Simulation summary

2H-tungsten(IV) telluride (P6_3/mmc) (under uniaxial strain of -1.5% in the [11-20] direction) was studied in vdW-DF-C09, where its average volume per atom equals 24.6 Å3/atom. Within r2SCAN, ordered Mg0.5Zn0.5S0.5Se0.5 (R3m) is found to have an average volume per atom of 22.7 Å3/atom. ZnPbTi4N2 (P-6m2) (+1.6% isotropic strain within the (0001) plane) was studied in LDA, where its average volume per atom equals 13.7 Å3/atom. Ag2PdF3Br (Amm2) was studied in PBEsol, where its average volume per atom equals 17.2 Å3/atom. elemental sulfur (P3_221) (under uniaxial strain of +1.5% in the [0001] direction) was studied in HSE06+D3, where its average volume per atom equals 27.1 Å3/atom. In the lab, unstrained S (Fddd) shows a volume of 25.32 Å³/atom (diffraction). Cd5Al2 (I4/mmm) (under an applied pressure of 2.5 GPa) was studied in LDA, where its average volume per atom equals 19.0 Å3/atom. Within PBEsol, WCo5 (Cmmm) is found to have an average volume per atom of 10.9 Å3/atom. HoSCl (Pmmn) was studied in rev-vdW-DF2, where its average volume per atom equals 26.2 Å3/atom.